MACE-MPA-0 (machine-learned potential) run on Cu3 Ru5 in Amm2 (remark: without LO-TO splitting) finished: top optical phonon = 211 cm-1
r²SCAN run on O10 Pb4 Zr3 in I4/mmm, constrained to the Ba4Zr3O10 lattice (remark: without LO-TO splitting) finished: top optical phonon = 652 cm-1
r²SCAN run on Cd3 S1 Se3 Te1 Zn2 in Cm, -1% uniaxial deformation along [010] (remark: without LO-TO splitting) finished: top optical phonon = 299 cm-1
PET-OMAD-S (machine-learned potential) run on Ag1 K1 Se1 in P4/nmm (remark: without LO-TO splitting) finished: top optical phonon = 146 cm-1
r²SCAN run on 3C-SiC in F-43m (remark: without LO-TO splitting) finished: top optical phonon = 798 cm-1; vs experiment: highest zone-centre phonon 797.5 cm⁻¹ (3C (zinc blende), 292 K, FTIR reflectance)
PBEsol run on As3 Ga7 P4 in R3m (remark: without LO-TO splitting) finished: top optical phonon = 374 cm-1
MACE-MPA-0 (machine-learned potential) run on Nb1 O4 Sc1 in C2/m, +1.6% isotropic strain within the (001) plane (remark: without LO-TO splitting) finished: top optical phonon = 836 cm-1
r2SCAN+D3(BJ) run on 3R-NbS2, +1% biaxial strain in (0001), no Poisson relaxation (remark: without LO-TO splitting) finished: top optical phonon = 389 cm-1; vs experiment: unstrained NbS2 (3-layer polytype, R3m): highest zone-centre phonon 450 cm⁻¹ (Raman spectroscopy)
MACE-MPA-0 (machine-learned potential) run on Mg2 Pb4 S3 Se3 in Cm (remark: without LO-TO splitting) finished: top optical phonon = 277 cm-1
r²SCAN run on Au1 Ni1 Ru4 in P4/mmm (remark: without LO-TO splitting) finished: top optical phonon = 256 cm-1
PBEsol run on As6 Ga5 In3 P2 in R3m, [1-100]–[0001] shear strain: +3.6% (remark: without LO-TO splitting) finished: top optical phonon = 348 cm-1
r²SCAN run on Pd2 Si2 Yb1 in I4/mmm (remark: without LO-TO splitting) finished: top optical phonon = 423 cm-1